Computed values

Al₂AsP (space group P4̄m2), neutral vacant arsenic site, 32-atom supercell; r2SCAN; net spin magnetization integrated over the cell 1 μB; maximum site-projected spin moment 0.043 μB
BiSbSeSTe (space group Cm); mBJ; average electron effective mass 0.19 mₑ
Ga₃PAs₂ (space group Imm2); PET-OMAD-S (machine-learned potential); V/N 21.8 Å³ per atom
HfTaAlC (space group P-3m1), In substituting for Al, 1 in 8; PBE; substitutional energy 0.36 eV
CaGa (space group Cmcm), (1 0 0) face, slab thickness = 3.9 Å; PW91 (remark: doubtful: it includes the strain energy of another functional's geometry); surface energy 0.78 J m⁻²
HfZrAs4 (space group Pmn21), (100) surface, 5.5 Å film; vdW-DF-C09; WF 4.51 eV
rock-salt hafnium nitride (space group Fm3̄m), nitrogen-site sulfur, 1 of 16 replaced; r2SCAN (remark: doubtful: it includes the strain energy of another functional's geometry); substitutional energy 3.18 eV
YScGaN₃ (space group P3m1), scandium-site cadmium, 1 of 4 replaced; LDA (remark: doubtful: it includes the strain energy of another functional's geometry); substitutional energy 6.27 eV
InGaAlAs₃ (space group P3m1), (112̄0) face, slab thickness = 4.1 Å; HSE06; IP 5.73 eV
InCu₇O₄ (space group C2/m), neutral vacant copper site (site 2 of 4), 24-atom supercell; RPBE; calculated largest gap near E_F 0.356 eV; calculated energy gap between occupied and unoccupied states 0.000 eV
greenockite (cadmium sulfide), (112̄0) face, slab thickness = 6.3 Å; PBE; surface energy 0.34 J m⁻²
AlTaO4 (space group P2/c), (001) surface, 7.3 Å film; SCAN; IP 6.93 eV
MnTe (manganese telluride) (space group Fm3̄m), (1 1 0) face, slab thickness = 3.9 Å; PBEsol (remark: not the ground state); WF 4.35 eV [measured: MnTe (P63mc): work function = 4.2 eV (film, UPS)]
Ge₃C (space group P6₃mc), (112̄0) face, slab thickness = 7.3 Å; PBEsol (remark: doubtful: the gap is so narrow that the bands may be crossed or inverted); calculated E_g (direct) 0.144 eV
InSe (indium monoselenide) (space group R3m), nanosheet, 1-layer slab; HSE06@PBE; calculated E_gap 2.37 eV [measured: InSe (R3m): optical gap = 2.84 eV (nanostructure, 1 layer, 300 K, Photoluminescence)]
GaAlN2 (space group P3m1), neutral Ga vacancy, 36-atom cell; PBEsol (remark: doubtful: the moment doesn't fit the electron count, so bands are partly filled on this k-mesh); net spin magnetization integrated over the cell 2.12 μB; maximum site-projected spin moment 0.396 μB